First-principles data

According to DFT (PBE), RhNiAl2 [P4/mmm] (at 1.5 GPa) has a volume of 12.7 Å³/atom.
According to GW (G₀W₀@PBE), AlLiTe2 [R-3m, #166] has a calculated smallest direct gap of 1.328 eV.
According to GW (G₀W₀@PBE), sphalerite (SZn) has a calculated band gap of 3.13 eV. Measurements on it find a band gap of 3.8 eV (sphalerite, p-type).
At the DFT (PBE) level, Mg6O12TeW [R-3, #148] shows a calculated band gap of 3.33 eV.
At the DFT (r2SCAN) level, a sheet of Te2V shows a calculated band gap of 0.35 eV.
According to DFT (r2SCAN), BN3Zn3 [P4/mmm, #123] has a calculated band gap of 0.00 eV.
According to DFT (r2SCAN), O5TaV [P2_1/m, #11] (+2.4% biaxial strain in the (001) plane) has an electron effective mass of 3.31 m_e.
At the SCAN level, In3NAs2 [Immm] shows a density of states within about 0.2 eV of the Fermi level of 0.238 states/eV per atom.
According to DFT (r2SCAN), HgIn [R-3m, #166] (+2.4% biaxial strain in the (0001) plane, other dimensions held) has a density of states within about 0.2 eV of the Fermi level of 0.442 states/eV per atom and a mean Fermi velocity of 12.26 10⁵ m/s.
At the MS2 level, a sheet of MoReSSe3 shows a density of states within about 0.2 eV of the Fermi level of 0.430 states/eV per atom.
According to PBE+D3(BJ), ordered SnS1.5Se0.5 [Cm, #8] has a density of 4.918 g/cm³ and a mean distance to the nearest neighbour of 2.603 Å.
At the PBEsol+D3(BJ) level, RbAu3Se2 [P-3m1] shows a bulk modulus of 29 GPa.
According to PET-OMAD-S (machine-learned potential), B1 SSr (remark: without LO-TO splitting) has a highest zone-center phonon of 183 cm-1. Experiment gives it a zone-centre TO phonon of 194 cm⁻¹ (NaCl type).
According to DFT (PBEsol), rutile NiF2 [P42/mnm] (+1.6% biaxial strain in the (001) plane, other dimensions held) has a mean distance to the nearest neighbour of 2.007 Å, a shortest distance from F to its first shell of neighbours of 2.007 Å and a longest distance from F to its first shell of neighbours of 2.017 Å.
According to DFT (PBEsol), Ni7Ge2Si2 [P3m1] (at 2 GPa) has a lattice constant a of 3.874 Å, a lattice constant c of 9.746 Å, a density of 8.028 g/cm³, a mean distance to the nearest neighbour of 2.299 Å, a shortest distance from Ge to its first shell of neighbours of 2.236 Å and a longest distance from Ge to its first shell of neighbours of 2.661 Å.
At the GFN1-xTB (tight binding) level, Si [C2/m, #12] (-0.8% biaxial strain in the (001) plane) shows a volume of 22.6 Å³/atom. As measured, unstrained Si (Fd-3m) has a volume of 20.02 Å³/atom (diffraction).
According to DFT (PBEsol), CGe3 [P-6m2, #187] (remark: doubtful) has a density of states within about 0.2 eV of the Fermi level of 0.258 states/eV per atom.
At the PET-OMat-S (machine-learned potential) level, NiPt2 [Fm-3m] shows a volume of 15.9 Å³/atom.
At the WC level, MgAg2 [Immm] (-2.25% uniaxial strain along [001]) shows a density of states within about 0.2 eV of the Fermi level of 0.288 states/eV per atom and a mean Fermi velocity of 12.45 10⁵ m/s.
At the SCAN level, Fe2Pd [I4/mmm] shows a density of states within about 0.2 eV of the Fermi level of 0.830 states/eV per atom, a mean Fermi velocity of 3.525 10⁵ m/s, a spin polarisation near the Fermi level of -66.13 % and a largest spin moment on one atom of 3.017 μB.
At the rev-vdW-DF2 level, C3Pb3Si2 [P3m1, #156] (on the lattice of Ge3Si2C3) shows a mean distance to the nearest neighbour of 1.946 Å and a mean distance from the Pb site to its first shell of neighbours of 2.313 Å.
At the SevenNet-0 (machine-learned potential) level, CGe4Si7 [Cm, #8] shows an elastic Debye temperature of 370.6 K.
According to DFT (PBE), Li4AgBr5 [I4/mmm] (at 1 GPa) has a volume of 21.5 Å³/atom.
According to HSE06@PBE, ordered In0.5Ga0.5Te [I222, #23] (-1% biaxial strain in the (010) plane) (remark: doubtful: the k-points may have missed a band edge, or a crossing of bands) has a calculated band gap of 0.46 eV.